Computed values

SCAN gives Au3Cd (space group Pm-3m) (at 12 GPa) a mean atomic volume of 16.4 Å³ per atom. As measured, Au3Cd (P4/mmm) at ambient pressure has a volume of 17.46 Å³/atom (diffraction).